* InHf₂C MAX phase: DFT (PBEsol) volume 17.2 A^3/atom
* Li₆H₅F [No. 12]: DFT (PBEsol) volume 7.9 A^3/atom
* SnAlNaSe₄ [No. 82]: PET-OMat-S (machine-learned potential) volume 31.0 A^3/atom
* BaNiO3 [P63mc]: DFT-LDA (remark: doubtful) volume 12.6 A^3/atom; vs lab value: volume = 13.20 Å³/atom (diffraction)